First-principles data

Mg3ZnO4 (Cmmm) (+3.6% biaxial strain in the (001) plane) was studied in HSE06, where its calculated Eg^dir equals 4.779 eV.
Within MN12-SX, NaInSeTe (I212121, #24) is found to have a calculated Eg^dir of 1.970 eV.
Ba2BeN2 (I4/mmm, #139) (-1.5% [100] uniaxial strain) was studied in evGW0@r²SCAN, where its calculated Eg^dir equals 1.744 eV.
Within PBE0, ordered YGa0.5Al0.5N2 (I-4, #82) (at the lattice parameters of In2GaAlN4) is found to have a calculated Eg^dir of 4.577 eV.
Within evGW0@r²SCAN, Cs2AgI (P4/mmm, #123) is found to have a calculated Eg^dir of 3.185 eV.
Within HSE06, Cu2TlBSe4 (I-4, #82) is found to have a calculated Eg^dir of 1.022 eV.
Experiment gives InS (β, orthorhombic) a smallest direct gap of 2.58 eV. Within MN12-SX, indium(II) sulfide (R-3m, #166) is found to have a calculated Eg^dir of 1.220 eV.
RbY2TlS4 (P-6m2) was studied in DD-r²SCANH, where its calculated Eg^dir equals 4.179 eV.
Within WC+SOC, ordered Sn0.5Ge0.5S0.5Se0.5 (R3m, #160) (pressurized to 1 GPa) is found to have a calculated Eg^dir of 0.223 eV.
Ag2VPO6 (C2/m, #12) (pressurized to 4 GPa) was studied in r²SCAN-L, where its calculated Eg^dir equals 1.871 eV.
Sr4AsP11 (P1) (on the lattice of Ba4AsP11) was studied in DSH, where its calculated Eg^dir equals 2.287 eV.
Within HSE06, BeCdSe2 (Cm) (at 1 GPa) is found to have a calculated Eg^dir of 2.522 eV.
Pb3Se2Te (Imm2) (on the lattice of Hg3Se2Te) was studied in r²SCAN0, where its calculated Eg^dir equals 1.958 eV.
Within PBEsol, LaAsO3 (R3m, #160) is found to have a calculated Eg^dir of 4.134 eV.
Within optB88-vdW, Au2TiSe3 (Imm2, #44) is found to have a calculated Eg^dir of 0.475 eV.
Within HSE06, MgCdZn2S4 (P-42m) (+2% biaxial strain in the (001) plane) is found to have a calculated Eg^dir of 3.018 eV, an energy difference ΔE with respect to the unstrained lattice of 3.723 meV atom⁻¹ and an avg. in-plane stress (+ = tension) of 1.334 GPa.
Experimentally, MgGeO3 (Pbca) has an optical gap of 5.68 eV (polycrystal, 295 K, diffuse reflectance). ilmenite-type MgGeO3 (R-3) was studied in HSE06, where its calculated Eg^dir equals 5.905 eV.
Al4BAs5 (R3m, #160) was studied in HISS, where its calculated Eg^dir equals 1.398 eV.
Within rVV10, TeSe2 (C2, #5) (-2% [010] uniaxial strain) (remark: doubtful: it relaxed to a cell whose proportions differ from the given one's by over 8%) is found to have a calculated Eg^dir of 0.342 eV.
Cs2GeClBr5 (I4mm, #107) was studied in HSE06, where its calculated Eg^dir equals 2.266 eV.
Within CAM-B3LYP+SOC, Na2GeTeO6 (R-3) is found to have a calculated Eg^dir of 5.662 eV, an isotropic shear modulus μ (Hill approximation) of 96.59 GPa, a Young's modulus (Voigt–Reuss–Hill average) of 247.3 GPa, an elastic stiffness coefficient c11 of 356.7 GPa, an elastic stiffness coefficient c12 of 123.4 GPa and an elastic stiffness coefficient c13 of 99.27 GPa.
Within PBEsol, zirconium orthogermanate (Cmmm, #65) ((001) in-plane biaxial strain of +3%, no out-of-plane cell relaxation) is found to have a calculated Eg^dir of 1.191 eV.
ordered BeSe0.5Te0.5 (I-42d, #122) (+1.5% (100) biaxial strain) was studied in PBEsol+D3(BJ), where its calculated Eg^dir equals 3.482 eV.
K4AuI2Cl (P2/m, #10) was studied in PBEsol, where its calculated Eg^dir equals 3.244 eV.
As measured, BaHfN2 (P4/nmm) has a smallest direct gap of 2.18 eV (298 K, diffuse reflectance). BaHfN2 (P4/nmm, #129) was studied in optB88-vdW, where its calculated Eg^dir equals 1.307 eV.
CaSn2Se3 (Immm, #71) (under +1.5% shear between [001] and [010]) was studied in SG4, where its calculated Eg^dir equals 0.577 eV.
Within mBEEF, K2GeH6 (Fm-3m, #225) is found to have a calculated Eg^dir of 2.044 eV.
GaAlN2 (R3m) (+2% biaxial strain in the (10-10) plane, other dimensions held) was studied in RS-DDH+SOC, where its calculated Eg^dir equals 3.838 eV.
barium aluminum tantalate (Fm-3m, #225) was studied in TASK, where its calculated Eg^dir equals 4.697 eV.
CdB2GeO6 (R-3) was studied in revPBE0, where its calculated Eg^dir equals 6.434 eV, its isotropic shear modulus μ (Hill approximation) equals 71.01 GPa, its Young's modulus (Voigt–Reuss–Hill average) equals 184.6 GPa, its elastic stiffness coefficient c11 equals 352.3 GPa, its elastic stiffness coefficient c12 equals 120.8 GPa and its elastic stiffness coefficient c13 equals 88.35 GPa.
Within evGW0@r²SCAN, Ag2HfI6 (R-3, #148) (at the lattice parameters of Na2HfI6) is found to have a calculated Eg^dir of 3.162 eV.
Within r2SCAN, AlBPSb (P3m1) is found to have a calculated Eg^dir of 1.396 eV.